Ge2Bi2Se5 (P-3m1)
functional: rev-vdW-DF2
volume: 26.1 Å³/atom

Tl₂RbF₇ (Cmmm, No. 65)
functional: PET-MAD-S 1.6 (machine-learned potential)
shear modulus (Hill average): 22.53 GPa
Young's modulus (Hill average): 59.94 GPa
Poisson's ratio (Hill average): 0.330
longitudinal speed of sound in a polycrystal: 3.794 km/s
transverse speed of sound in a polycrystal: 1.910 km/s
elastic Debye temperature: 248.7 K

TiNb₃C₂Ge₂ (P3m1, No. 156)
functional: vdW-DF3-opt2
density of states within about 0.4 eV of the Fermi level: 0.475 states/eV per atom

NbHfBa₂O₆ (I4/mmm, No. 139), P(O), 1 in 18
functional: r2SCAN
lattice constant a: 5.976 Å
lattice constant c: 8.275 Å
mean distance from the doped site to its 2 nearest neighbours: 2.324 Å
change in volume per atom: 4.208 %

MoW₃S₅Te₃ (Cm, No. 8), neutral W(Te) (site 3 of 3), 24-atom cell
functional: PBEsol
computed gap between filled and empty levels: 0.000 eV

NbPtAu (Cmcm)
functional: PBEsol
density of states within about 0.2 eV of the Fermi level: 0.578 states/eV per atom

SbP₅(001) surface (P2₁/m, No. 11), 10.8 Å film
functional: PBEsol+D3(BJ)
ionization energy: 4.66 eV

Ca2TaPt3Si4 (C222), Au substituting for Pt (4-fold site), 1 in 9
functional: r2SCAN
substitution energy: 1.11 eV

Sr2MnGe2O7 (P-421m), S substituting for O (site 2 of 3), 1 in 28
functional: PBEsol
computed widest gap near the Fermi level: 0.874 eV
computed gap between filled and empty levels: 0.874 eV
measured: undoped Sr2MnGe2O7 (P-421m): band gap = 3.5 eV (powder, diffuse reflectance)

Al₄GaAu₃La₂ (P4̄m2, No. 115), neutral V(Al) (site 3 of 3), 30-atom cell
functional: HSE06
density of states within about 0.4 eV of the Fermi level: 0.420 states/eV per atom

CoCu2Pd6 (Immm)
functional: MACE-MPA-0 (machine-learned potential)
shear modulus (Hill average): 49.58 GPa
Young's modulus (Hill average): 134.2 GPa
highest zone-centre vibration of the computed cell: 192.2 cm⁻¹
energy of mixing from CoPd8 and CoCu8 in the I4/mmm structure: -44.15 meV/atom
Poisson's ratio (Hill average): 0.353
longitudinal speed of sound in a polycrystal: 4.540 km/s

SnAg₄Au₄(110) surface (I4/mmm, No. 139), 6.3 Å film
functional: PBEsol
work function: 4.65 eV

NbInO₃ (R3̄, No. 148), ultrathin sheet, 1 layer
functional: mBEEF
computed smallest direct gap: 2.750 eV

stage-2 LiC₁₂
functional: LDA
remark: doubtful: it includes the strain energy of another functional's geometry
formation energy: -0.02 eV/atom

ZnCo₃Sc₄ (P4/mmm, No. 123), In(Zn), 1 in 4
functional: r2SCAN+rVV10
remark: doubtful: it includes the strain energy of another functional's geometry
substitution energy: -0.34 eV

Zr2NbSnS6Te2 (Cm)
functional: r2SCAN+D3(BJ)
density: 4.756 g/cm³
mean distance to the nearest neighbour: 2.567 Å
lattice constant a: 25.18 Å
lattice constant b: 3.693 Å
lattice constant c: 6.546 Å
β of the conventional cell: 105.1 °

CdLiCsTe₂(100) surface (I4̄m2, No. 119), 11.5 Å film
functional: N12-SX
ionization energy: 4.70 eV

Al₂GaInO₆(001) surface (C2/c, No. 15), 5.2 Å film
functional: HSE12s+SOC
ionization energy: 7.95 eV

SnFeLaSrO₆ (Pc, No. 7), neutral Sn(Sr), 40-atom cell
functional: HSE06
remark: not the ground state
mean outward shift of the defect site's first shell of neighbours: 0.059 Å
largest shift of a host atom: 0.149 Å

Ag₂Pt₇(0001) surface (P3̄1m, No. 162), 20.7 Å film
functional: HSEsol
computed band gap: 0.00 eV

CoNbHfSi₂(010) surface (C2/m, No. 12), 7.6 Å film
functional: r2SCAN+rVV10
computed band gap: 0.00 eV

Ti₆Na₂O₁₃ (C2/m, No. 12), Pb(Na), 1 in 4
functional: AM05
remark: doubtful
net spin moment of the cell: 0.309 μB
largest spin moment on one atom: 0.054 μB

TaCo6Ga (P4/mmm)
functional: PBEsol
density of states within about 0.4 eV of the Fermi level: 1.294 states/eV per atom
largest spin moment on one atom: 1.418 μB
magnetocrystalline anisotropy (positive for an easy axis): 0.006 meV/atom
magnetocrystalline anisotropy per volume (positive for an easy axis): 0.092 MJ/m³
orbital moment of the most magnetic element: 0.057 μB

Rh₃MnSc₂(100) surface (Cmmm, No. 65), 4.4 Å film
functional: HSEsol
density of states within about 0.2 eV of the Fermi level: 0.351 states/eV per atom
spin polarisation near the Fermi level: -23.49 %
largest spin moment on one atom: 4.450 μB